Calculated properties

## monoclinic GeN4Si2 (Pm, No. 6), -3% uniaxial strain parallel to [010]
PBEsol results
remark: doubtful
energy relative to the unstrained cell: 14.97 meV/atom

## orthorhombic C6NbTa2Ti2V (Amm2, No. 38), -1.5% uniaxial strain parallel to [001]
r2SCAN results
longest distance from Ta to its first shell of neighbours: 2.205 Å
mean transverse strain: 0.281 %

## tetragonal AlFe2Mn (I4/mmm, No. 139), ε_biax = +2% in the (100) plane, all other strains zero
PBEsol results
mean distance to the nearest neighbour: 2.438 Å
shortest distance from Mn to its first shell of neighbours: 2.437 Å
longest distance from Mn to its first shell of neighbours: 2.474 Å

## orthorhombic HgMn2Te3 (Imm2, No. 44)
PET-OMat-S (machine-learned potential) results
remark: not the ground state
energy of formation: -0.1 eV per atom

## tetragonal N2ScY (P4/mmm, No. 123)
LDA results
remark: without LO-TO splitting
top optical phonon: 537 cm⁻¹

## rhombohedral BaO3Ti, +1.6% uniaxial strain parallel to [0001]
PBEsol results
energy relative to the unstrained cell: 2.123 meV/atom
uniaxial stress, positive in tension: 3.524 GPa

## trigonal MoN2Nb (P-3m1, No. 164)
PBE results
volume: 11 Å³ per atom

## tetragonal Ag4Na4SSe2Te (I4mm, No. 107), +0.8% uniaxial strain parallel to [100]
LDA results
energy relative to the unstrained cell: 0.131 meV/atom
uniaxial stress, positive in tension: 0.329 GPa

## tetragonal GeSiSn2Te8 (P-42m, No. 111)
PBE results
density of states within about 0.4 eV of the Fermi level: 0.589 states/eV per atom

## tetragonal AgInTe2 (P-421m, No. 113)
PET-OMat-S (machine-learned potential) results
energy of formation: -0.2 eV per atom
experimental value: AgInTe2 (I-42d): formation enthalpy -115 kJ/mol (at 298 K, by electromotive force measurements)

## Al5P2As3 (R3m)
rev-vdW-DF2 results
mean electron mass: 0.33 electron masses

## monoclinic Be2STe3Zn2 (Cm, No. 8), biaxially strained by +1% in the (001) plane
AM05 results
volume: 23 Å³ per atom